Computed values

r2SCAN+D3 gives CeSn3 (space group Pm-3m, no. 221) a lattice parameter a of 4.689 Å. Experiment gives CeSn3 (Pm-3m) a = 4.72 Å (cubic).
MS2 predicts that BaSnS2 (space group P21/c, no. 14) has a lattice parameter a of 6.112 Å, a unit-cell parameter b of 12.331 Å, a unit-cell parameter c of 6.288 Å and a crystallographic angle β of 95.39 °. In the lab, it shows a = 6.092, b = 12.162, c = 6.246 Å (monoclinic, P21/c setting, powder XRD, on the paper's own axes).
r²SCAN predicts that B2 LaMg (space group Pm-3m, no. 221) has a lattice parameter a of 3.982 Å. In the lab, it shows a = 3.965 Å (CsCl type, 298 K).
revTPSS predicts that delta-Er2S3 (space group P21/m) has a lattice parameter a of 10.097 Å, a unit-cell parameter b of 3.963 Å, a unit-cell parameter c of 17.446 Å and a crystallographic angle β of 98.71 °.